Simulation summary

compound; space group; theory; remark; ΔE_f [eV atom⁻¹]; measured
Cs₂MnCl₄; I4/mmm, #139; DFT-HSE06; not the ground state; -1.9; Cs2MnCl4 (phase not stated): formation enthalpy -333.8 kcal/mol (298 K, solution calorimetry)
RbAuCl4; C2/c; DFT-PBEsol; -; -1.0; formation enthalpy -614 kJ/mol (isoperibol solution calorimetry)
Fe₂Rh₅Pt; I4/mmm, #139; DFT-PBEsol; -; -0.1; -
1T-TiS₂; -; DFT (LDA); doubtful: it includes the strain energy of another functional's geometry; -1.5; formation enthalpy -407.1 kJ/mol (298 K)
Mn₂CrTe₆; C2/m, #12; r2SCAN+rVV10; -; -0.4; -
TiW₃C₂N₂; P3m1, #156; OFR2; doubtful: it includes the strain energy of another functional's geometry; -0.5; -
HfTi3C2Se2; P3m1; DFT-r2SCAN; -; -1.3; -
Ti₈Rh; I4/mmm, #139; MACE-MPA-0 (machine-learned potential); -; -0.2; -